Computed values

Calculations on tetragonal WCrSe6 [P4/mmm, no. 123] with PBE yield a DOS near EF (about ±0.2 eV) of 0.949 states/eV per atom, an electron spin polarization in an energy window around EF of 39.68 % and a largest local spin magnetic moment μ_spin of 2.557 Bohr magnetons.

Calculations on trigonal Sb2AlAs3 [P3m1, no. 156] with r2SCAN (remark: doubtful: it relaxed to a cell whose proportions differ from the given one's by over 8%) yield a formation energy of -0.06 eV per atom.

With PBE0@PBE, we obtain for Pb3AsPO8 [R3m] (at 8 GPa) a calculated energy gap of 5.24 eV.

Calculations on a nanosheet of Zr2HfSnTe8 with PBE yield an a-axis lattice constant of 7.009 angstrom, a b-axis length of 8.101 angstrom, a mean distance to the closest neighbouring atom of 2.904 angstrom, a distance between the outermost atomic planes of 3.576 angstrom, a minimum first-shell distance around Sn of 3.035 angstrom and a largest Sn–ligand distance in the first coordination shell of 3.054 angstrom.

With PBEsol, we obtain for rhombohedral CdZn2Sc2O6 [R3m, no. 160] a CBM effective mass of 0.35 m_e.

With PBEsol, we obtain for tetragonal La2ScAlO6 [I4/m, no. 87] (+0.5% (100) biaxial strain) a hole conductivity effective mass (directional harmonic mean) of 0.953 m_e, an E_strain of 0.595 meV/atom and a mean in-plane stress (negative in compression) of 1.841 GPa.

Calculations on monoclinic CrSeO3F [P2_1/c, no. 14] with PBE+U yield a cell volume per atom of 13.1 Å³ per atom.

With PET-OMat-S (machine-learned potential), we obtain for hexagonal ordered Hf0.5Zr0.5 [P-6m2, no. 187] (+3% (0001) biaxial strain) an E_strain of 23.09 meV/atom and a mean in-plane stress (negative in compression) of 5.158 GPa.

Calculations on monoclinic ordered GaP0.625As0.375 [Pm, no. 6] with GFN1-xTB (tight binding) (remark: without LO-TO splitting) yield a highest Γ-point phonon frequency of 326 cm^-1.

Calculations on tetragonal SnCdO2 [P4/nmm, no. 129] with rev-vdW-DF2 yield a formation energy of -1.14 eV per atom.

With PBE, we obtain for Mn2AlB2 MAB phase (under uniaxial strain of +1% in the [100] direction) a cell volume per atom of 9.1 Å³ per atom. In experiments on unstrained Mn2AlB2 (Cmmm), the volume is 9.35 Å³/atom (diffraction).

Calculations on Sn2Si3CGe4 [R3m] (at 4 GPa) with rev-vdW-DF2 yield a DOS near EF (about ±0.2 eV) of 0.151 states/eV per atom.

With PBEsol, we obtain for tetragonal Sr2HfSnO6 [P4/m, no. 83] (remark: doubtful) a CBM effective mass of 0.46 m_e.

With MACE-MPA-0 (machine-learned potential), we obtain for CdSnO3 [C2/m] (-1.6% biaxial strain in the (100) plane) a cell volume per atom of 13.8 Å³ per atom.

Calculations on a sheet of CdCl2 (+1.6% biaxial strain in its plane) with SevenNet-0 (machine-learned potential) (remark: without LO-TO splitting) yield a highest Γ-point phonon frequency of 191 cm^-1.

Calculations on trigonal PbSi3C4 [P3m1, no. 156] (under uniaxial strain of +1.5% in the [11-20] direction) with MACE-MPA-0 (machine-learned potential) yield a cell volume per atom of 12.5 Å³ per atom.